Simulation summary

HSE06 run on Pd₆MnV (P4/mmm, No. 123) finished: calculated band gap = 0.0 eV
MACE-MPA-0 (machine-learned potential) run on Ge₂Si₃ (Imma, No. 74), +2% equibiaxial strain in (010) finished: energy relative to the unstrained cell = 8.528 meV/atom, mean in-plane stress, positive in tension = 3.096 GPa
vdW-DF-C09 run on SrO2 (Pa-3) finished: electron effective mass = 1.64 m_e
mBEEF run on CaAsP (Pna2₁, No. 33) (remark: doubtful) finished: hole mass (harmonic mean over directions) = 3.330 m_e
evGW@r2SCAN run on C₈H₆S₂ (P2₁/c, No. 14) finished: calculated smallest direct gap = 5.046 eV
BEEF-vdW run on Pb₅Mg₂S₅Se₂ (R3m, No. 160) finished: electron effective mass = 0.32 m_e
OFR2 run on Pb2FeTaO6 (P4/mmm) (remark: not the ground state) finished: density of states within about 0.2 eV of the Fermi level = 0.250 states/eV per atom, spin polarisation near the Fermi level = -52.31 %, largest spin moment on one atom = 3.614 μB [measured: Pb2FeTaO6 (alloy, R3m): ordered moment 3.08 μB (for Fe, 10 K, neutron powder diffraction)]
r2SCAN+SOC run on ZnPb₃S₄ (R-3m, No. 166) (remark: doubtful: it includes the strain energy of another functional's geometry) finished: formation energy = -0.5 eV/atom
HSE06 run on In₂Au₂Te₃S (C2, No. 5) finished: calculated band gap = 0.6 eV
HSE06+D3 run on C11H12FIN4O3 (P1) finished: calculated band gap = 4.0 eV
r2SCAN run on Cr₄WTa₅ (P4/mmm, No. 123), P = 3 GPa finished: volume = 15 Å³/atom
GAM run on Co2Cu4Al (C2/m), -3% biaxial strain in the (001) plane, other dimensions held finished: calculated band gap = 0.0 eV
PBEsol run on In5AlSb6 (C222) finished: volume = 34 Å³/atom
HSE06 run on Pd₇Nb₆ (R-3m, No. 166) finished: density of states within about 0.4 eV of the Fermi level = 0.867 states/eV per atom
BEEF-vdW run on PdFe₆Mn (Pmm2, No. 25) finished: magnetic moment = 2.4 μB/atom
PBEsol run on body-centered cubic Rh (remark: doubtful) finished: density of states within about 0.2 eV of the Fermi level = 2.007 states/eV per atom, largest spin moment on one atom = 0.395 μB
sX-LDA run on HfPt2S2Se4 (P3m1) finished: calculated smallest direct gap = 1.136 eV
r2SCAN run on La2Mg5Zn3 (C2) finished: formation energy = -0.1 eV/atom
r2SCAN+rVV10+SOC run on C₂₂H₁₂Te₄ (P-1, No. 2) finished: formation energy = 0.2 eV/atom
PBEsol run on cubic NbNaO₃, P = 8 GPa finished: volume = 12 Å³/atom [measured: NbNaO3 (Pm-3m) at ambient pressure: volume 12.24 Å³/atom (diffraction)]
r2SCAN run on InCrGaF6 (C2) finished: magnetic moment = 0.4 μB/atom
PBEsol run on NbSr₃N₃ (Cmcm, No. 63) finished: electron effective mass = 0.77 m_e
PBEsol run on Co₆BaAs₂ (P4/mmm, No. 123), +0.8% equibiaxial strain in (001) finished: volume = 15 Å³/atom
LAK run on CrNb4 (I4/m), on the lattice of TaNb4 finished: density of states within about 0.2 eV of the Fermi level = 1.328 states/eV per atom